DFT results

formula  symmetry  case  theory  remark  result  experiment
VAgIn2P7  P21/m  -  GGA-PBE  -  magnetic moment 0.00 μB/atom  -
NbCu  R-3m  -  GGA-PBEsol  doubtful: it includes the strain energy of another functional's geometry  ΔE$_f$ 0.26 eV atom⁻¹  -
orthorhombic Ta$_3$VO$_{10}$  Amm2, No. 38  -  r²SCAN  -  cell volume per atom 16.3 Å³/atom  -
SrNiMn3O8  R-3m  -  PBE+U  -  cell length a 5.861 Å; lattice parameter c 18.11 Å  -
8H-SiC  P63mc  -0.8% biaxial strain in the (10-10) plane  PET-OMAD-S (machine-learned potential)  -  strain energy 2.236 meV per atom; average in-plane stress (tensile positive) -4.328 GPa  -
orthorhombic ordered In$_{0.5}$Ga$_{0.5}$N  Pmn2$_1$, No. 31  -1% uniaxial strain along [010]  GGA-PBE  -  cell length a 3.399 Å; lattice parameter b 5.886 Å; lattice parameter c 5.492 Å; crystal density 6.424 g/cm^3; nearest-neighbor distance averaged over all atoms 2.009 Å; shortest Ga nearest-neighbour distance 1.943 Å  -
tetragonal RbCuTiN$_2$  P$\bar{4}$m2, No. 115  +0.75% uniaxial strain along [001]  GGA-PBEsol  doubtful  mean ε$_{trans}$ -0.112 %  -
MnP-type IrSi  Pnma  +6.75% shear strain between [100] and [010]  MACE-MPA-0 (machine-learned potential)  without LO-TO splitting  highest-frequency Γ mode without LO–TO splitting 445 1/cm  -
orthorhombic PbSiO$_3$  Cmcm, No. 63  -  MACE-MPA-0+D3(BJ) (machine-learned potential)  -  cell volume per atom 11.4 Å³/atom  PbSiO3 (P2/c): volume 14.79 Å³/atom (diffraction)
orthorhombic Ru$_3$Co$_5$  Pmm2, No. 25  -  MACE-MPA-0 (machine-learned potential)  -  ΔE$_f$ 0.16 eV atom⁻¹  -
monoclinic In$_3$Se$_2$S  Cm, No. 8  -1% biaxial strain in the (100) plane  PBE0@PBE  -  theoretical band gap 1.63 eV  -
MoCr3O8  P2/m  -1.6% uniaxial strain along [001]  LAK  -  density of electronic states g(E) within roughly 0.4 eV on either side of the Fermi level 0.270 states/eV per atom; spin polarization near E$_F$ 79.09 %; maximum spin magnetic moment on a single atom 2.560 μ_B  -
CuAu-I ordered InGaAs2  P-4m2  -  GGA-PBE  -  cell volume per atom 26.6 Å³/atom  -
hexagonal HfRuN$_2$  P$\bar{6}$m2, No. 187  on the lattice of HfZrN2  MS2  -  density of electronic states g(E) within roughly 0.2 eV on either side of the Fermi level 0.761 states/eV per atom  -
monoclinic GePb$_5$C$_5$Sn  Cm, No. 8  +2% biaxial strain in the (001) plane  PET-OMAD-S (machine-learned potential)  -  cell volume per atom 20.3 Å³/atom  -
WMo3Te8  Pmm2  +3% shear strain between [010] and [001]  LDA  -  strain energy 1.901 meV per atom; shear stress component 0.826 GPa  -